r²SCAN predicts that the (221) surface of Hf4IrPt3Sn4 (P-43m) has a surface energy per unit area of 1.89 J/m². r²SCAN predicts that Hf2Ta6MoSn3 (Cccm) has a density of 13.90 g cm⁻³, a decomposition energy ΔEd (compound minus competing phases) of 140 meV/atom, a cohesive energy (E_coh) of 6.39 eV per atom and an electronic density of states at the Fermi level N(EF) of 1.04 per eV per atom. r²SCAN gives BeAl4S7 (C2) a net magnetization of 0.00 μ_B/atom. r2SCAN+rVV10 predicts that the (1 0 0) face of BaInSbF (P4/nmm) has a surface energy per unit area of 0.32 J/m². r2SCAN+U gives MoO2 (I4/m) an enthalpy of formation of -1.93 eV per atom. Measurements on MoO2 (P21/c) find a formation enthalpy of -588.9 kJ/mol (298 K). r2SCAN+rVV10 predicts that Nb2SiTe4 (P2_1/c) has a mean atomic volume of 25.8 Å³ per atom. r²SCAN gives LiLa2VO6 (P-1) a bulk modulus B0 of 103 GPa. r²SCAN gives VNiAs (Pnma) a net magnetization of 0.00 μ_B/atom. HSE gives NaCl-type BaPo a computed energy band gap of 2.10 eV. r2SCAN+rVV10 gives TaO(PO4) (P4/n) a net magnetization of 0.00 μ_B/atom. revTPSS predicts that B2 ScPt (Pm-3m) has an enthalpy of formation of -1.16 eV per atom. Experiment gives it a formation enthalpy of -209.6 kJ/mol. r2SCAN+U predicts that GaVO3 (P-1) has a mean atomic volume of 10.9 Å³ per atom.